* Hf4PtS8Se2, 2D sheet: r2SCAN+rVV10 ionization potential (IP) 6.21 eV
* ZrS2(001) surface (No. 14), film thickness 6.2 Å: HSE06@PBE ionization potential (IP) 6.99 eV; vs observed: ZrS2 (P-3m1): ionisation energy = 6.9 eV (single crystal, (001) face, photoemission threshold)
* monoclinic NaOH(010) surface, film thickness 8.4 Å: HSE06@PBE ionization potential (IP) 5.68 eV
* AlN, 2D sheet: GGA-PBEsol ionization potential (IP) 5.32 eV